HfHg in P4/nmm (no spin) was studied in DFT (r2SCAN), where its volume equals 21.4 Å³/atom.
Within r2SCAN+rVV10, NiAs-type PtSb in P6₃/mmc is found to have a formation energy of -0.42 eV/atom. When it is measured, the formation enthalpy is -105 kJ/mol (298.15 K, direct synthesis calorimetry).